Computed values

compound & symmetry & system & method & result & experimental value \\
\hline
BaAl2Ti2O8 & P-3, No. 147 & - & LAK & formation energy from the elements -3.4 eV/atom & - \\
Ca4Mn4P4CN3 & I4mm, No. 107 & - & r2SCAN & density of electronic states g(E) within roughly 0.4 eV on either side of the Fermi level 0.340 states/eV per atom; spin polarization around the Fermi energy -1.54 %; maximum local spin moment 1.824 μ_B & - \\
Cu2ZnCdGa2S6 & P1, No. 1 & - & LDA & m_e* 0.12 mₑ & - \\
AgNbO3 & R-3 & - & PBEsol & directional harmonic mean hole mass ⟨1/m_h*⟩⁻¹ 2.062 mₑ & - \\
D022 Pd3In & - & -1.5% uniaxial deformation along [100] & r2SCAN & V/N 16 A^3/atom & - \\
Hf8NiCo3 & P4/mmm, No. 123 & (001)-plane biaxial strain: +2.25% & r2SCAN & lattice constant a 3.239 Å; c-axis length 20.72 Å; D_calc 12.71 g/cm3; mean distance to the closest neighbouring atom 2.774 Å; shortest Hf–X distance (X in the first shell) 2.766 Å; longest Hf bond length in the first coordination shell 3.239 Å & - \\
Mn5Si3 & P63/mcm, No. 193 & (0001)-plane biaxial strain: +0.5% & PBEsol & V/N 11 A^3/atom & unstrained Mn5Si3 (P63/mcm): volume 12.38 Å³/atom (diffraction) \\
HfAu4 & I4/mmm, No. 139 & - & HSE06 & V/N 18 A^3/atom & - \\
LuScSi & I4/mmm, No. 139 & - & PET-OMat-S (machine-learned potential) & formation energy from the elements -0.6 eV/atom & - \\
Nb5Ni2 & I4/mmm, No. 139 & - & r2SCAN & D_calc 8.670 g/cm3; mean distance to the closest neighbouring atom 2.699 Å; lattice constant a 3.226 Å; c-axis length 21.43 Å; average Ni-site bond length (14 nearest neighbors) 2.826 Å & - \\
TaNbPd6 & P-6m2, No. 187 & (11-20)-plane biaxial strain: -1% & PBEsol & density of electronic states g(E) within roughly 0.2 eV on either side of the Fermi level 0.535 states/eV per atom; strain energy per atom 3.923 meV/atom; mean in-plane normal stress in the tension-positive convention -4.204 GPa & - \\
Cs2CuIrBr6 & Fm-3m, No. 225 & - & MACE-MPA-0 (machine-learned potential) & lowest ω_opt(Γ) (< 0 if imaginary) -33.82 1/cm & - \\